Compound  Space group  Case  observed  Functional  Remark  Result
Sn2As2Te5  P-3m1, no. 164  -  -  rVV10  -  volume 31 Å³ per atom
NbTaSi2C4  P3m1, no. 156  -  -  DFT-LDA  -  D(E) averaged from about 0.2 eV below to about 0.2 eV above E_F 0.395 states/eV per atom
CsRbOsO2F4  Cm, no. 8  -  -  r2SCAN meta-GGA  -  formation energy from the elements -2.2 eV per atom
SrSc2S4  I422  -  -  r2SCAN meta-GGA  without LO-TO splitting  highest phonon wavenumber at q = 0 (without LO–TO splitting) 402 cm-1
CuFe  Cmmm, no. 65  -  -  DFT (PBEsol)  -  volumetric mass density 8.815 g/cc; average nearest-neighbor distance 2.488 angstrom; lattice parameter a 3.632 angstrom; lattice parameter b 10.40 angstrom; cell length c 3.573 angstrom; mean distance d_avg of the 12 nearest atoms from the Cu site 2.516 angstrom
CaRuO4F  C2/m, no. 12  -  -  HSE06 hybrid DFT  -  total magnetic moment per atom 0.1 μB per atom
hafnium monosilicide (HfSi)  Cmcm, no. 63  -  HfSi (Pnma): formation enthalpy = -34 kcal/mol (298 K, listed as formation energy)  PET-MAD-S 1.6 (machine-learned potential)  -  formation energy from the elements -0.9 eV per atom
rhombohedral antimony telluride  -  -1.6% [1-100] uniaxial strain  -  r²SCAN+rVV10  -  strain energy E_s 1.554 meV per atom; uniaxial stress σ (positive in tension) -0.918 GPa
Au2AgGa  I4/mmm  -  -  r2SCAN meta-GGA  -  volume 17 Å³ per atom
GeBi2Te4  R-3m, no. 166  -  band gap = 0.2 eV  DFT-LDA  -  theoretical smallest direct gap 0.425 eV
Ti3Zn  I4/mmm, no. 139  -  -  HSE06 hybrid DFT  -  formation energy from the elements -0.1 eV per atom
HfTi2AlB  P4/mmm, no. 123  -  -  r2SCAN meta-GGA  -  volumetric mass density 6.270 g/cc; average nearest-neighbor distance 2.342 angstrom; lattice parameter a 4.289 angstrom; cell length c 4.492 angstrom; mean distance d_avg of the 12 nearest atoms from the Al site 3.081 angstrom